[r²SCAN] (100) Ca5LaN4 surface in C2/m, 15.2 Å thick film: γ_surf = 0.6 J/m2
[SCAN] ilmenite-type calcium stannate, Sr_{Ca}, 1-in-6 replacement: calculated largest eigenvalue gap in the neighborhood of the Fermi level = 3.613 eV, calculated energy gap between occupied and unoccupied states = 3.613 eV; vs experimental value: undoped CaSnO3 (R-3): band gap 4.4 eV (powder, optical absorption)
[r²SCAN] Y5Ag2In in I4/mcm, V_{Y}^{0} (14-fold site), 32-atom supercell: electronic DOS in a window of about ±0.4 eV centered on the Fermi energy = 1.121 states/eV per atom
[PBEsol] BaLaNiRuO6 in I-4, Cr_{Ru}, 1-in-4 replacement (remark: doubtful: the moment doesn't fit the electron count, so bands are partly filled on this k-mesh): electronic DOS in a window of about ±0.4 eV centered on the Fermi energy = 0.372 states/eV per atom, spin polarization around the Fermi energy = 27.17 %, total magnetic moment per cell = 17.73 μ_B, highest spin magnetic moment among all atomic sites = 1.578 μ_B